First-principles data

La2YAl3O9 [P-3m1] / r2SCAN+D3(BJ)-ATM / Debye temperature from elastic constants 727.8 K
fcc Co / DFT-PBEsol / Debye temperature from elastic constants 524.1 K [experimental value: Debye temperature 410 K (cubic)]
ScNbS4 [I-4] / DFT-PBEsol / Debye temperature from elastic constants 153.6 K
Cd5 Mg1 S3 Se3 [P3m1, No. 156] / DFT-PBEsol / Debye temperature from elastic constants 207.2 K
Heusler Co$_{2}$MnSi / DFT-r2SCAN / Debye temperature from elastic constants 615.2 K [experimental value: Debye temperature 520 K (calorimetric, low-temperature specific heat)]
TaNbC2 [Pmma] / DFT-PBEsol / Debye temperature from elastic constants 557.8 K
C2 Mo1 Nb1 [P4/mmm, No. 123] / DFT-PBEsol / Debye temperature from elastic constants 738.4 K
Al1 O4 Sc1 Zn1 [Imma, No. 74] / DFT-r2SCAN / Debye temperature from elastic constants 678.5 K
Ge3 N8 Si1 Sn2 [Pm, No. 6] / PET-OMat-S (machine-learned potential) / Debye temperature from elastic constants 475.5 K
As1 Ga3 In1 N3 [Cm, No. 8] / GFN1-xTB (tight binding) / Debye temperature from elastic constants 319.8 K
H2 Lu1 [Fm$\bar{3}$m, No. 225], on the lattice of LaH2 / DFT-PBEsol / Debye temperature from elastic constants 268.1 K
As1 Ga3 P2 [P3m1, No. 156] / DFT-PBE / Debye temperature from elastic constants 387.9 K
Li3PS2Se2 [P-42m], Cmm2 order with 57% unlike pairs / PET-OMAD-S (machine-learned potential) / Debye temperature from elastic constants 238.5 K
TaCo3 [Pm-3m], on the lattice of TaRu3 / PW91 / Debye temperature from elastic constants 307.9 K
SnGeSi10 [Cm] / PET-OMat-S (machine-learned potential) / Debye temperature from elastic constants 493.3 K
Cl4 Pd1 Pt1 [Pc, No. 7] / DFT-PBEsol / Debye temperature from elastic constants 107.9 K